| Crystal | Space group | System | expt. | Functional | Remark | Result |
|---|---|---|---|---|---|---|
| Nb2IrCo5 | Amm2 | - | - | r2SCAN | - | electron-phonon interaction constant lambda 0.227; mean free path of electrons at 300 K 9.183 nm |
| K3BP2 | C2/c | - | volume 29.20 Å³/atom (diffraction) | r2SCAN+D3(BJ)-ATM | - | atomic volume 28.3 A^3/atom |
| Ba2Sr2InGa3Al4 | I4mm | - | - | r2SCAN+D4 | - | N(E) within ~0.4 eV of E_F 0.289 states/eV per atom |
| ordered MgSe0.5Te0.5 | P4/mmm | +3.38% shear deformation between [100] and [001] | - | MS2 | - | calculated electronic band gap 0.93 eV |
| Ca2SnO4 | Pbam | P = 9 GPa | - | r2SCAN | without LO-TO splitting | highest optical phonon frequency at Γ 657 cm⁻¹ |
| BeAg2I4 | I-42m | - | - | PBEsol | - | minimum optical phonon frequency ω_min at the Γ point (imaginary modes negative) 30.35 cm⁻¹; relative permittivity ε_r (electronic contribution, averaged over directions) 4.786; average lattice thermal conductivity at 300 K 0.639 W/m·K; lattice thermal conductivity perpendicular to the c axis at 300 K 0.537 W/m·K; lattice thermal conductivity parallel to c (300 K) 0.841 W/m·K; average κ_L at 300 K (isotopically pure) 0.639 W/m·K |
| BaSnTe2 | R-3m | - | - | PET-MAD-S 1.6 (machine-learned potential) | - | elastic stiffness c44 31.75 GPa; Hill-averaged Poisson ratio 0.257; polycrystalline longitudinal elastic wave velocity v_l 3.334 km/s; transverse elastic wave velocity in the polycrystal 1.907 km/s; Θ_D (elastic) 187.4 K |
| Sr2Bi2O7 | Imma | under biaxial strain of +0.5% in the (010) plane | - | r2SCAN | - | strain energy E_s 0.467 meV per atom; mean in-plane stress σ_∥ (positive = tensile) 0.986 GPa |
| BaSrPtBr | P21/m | on the lattice of BaSrPtI | - | r2SCAN+SOC | - | N(E) within ~0.2 eV of E_F 0.414 states/eV per atom |
| PtSSe | C2/m | under biaxial strain of +1.2% in the (100) plane | - | rev-vdW-DF2 | - | strain energy E_s 3.455 meV per atom; mean in-plane stress σ_∥ (positive = tensile) 2.129 GPa |
| MnHgSeTe | Cm | - | - | PBEsol | - | magnetic moment per atom 0.00 μ_B/atom |
| SrMnGe | P4/nmm | - | - | AM05 | - | calculated electronic band gap 0.00 eV |
| Zn2HgAsI3 | Pm | under biaxial strain of +0.8% in the (010) plane | - | HSE06 | - | minimum optical phonon frequency ω_min at the Γ point (imaginary modes negative) 24.50 cm⁻¹ |
| CrAu5 | P2/m | - | - | r2SCAN | not the ground state | atomic volume 17.2 A^3/atom |
| HfCu4Zn | F-43m | - | - | HSE06 | - | atomic volume 13.8 A^3/atom |
| ordered Cd0.2Zn0.8Te | R3m | - | - | TPSS | - | direction-averaged hole mass m_h (harmonic mean) 0.278 m_0 |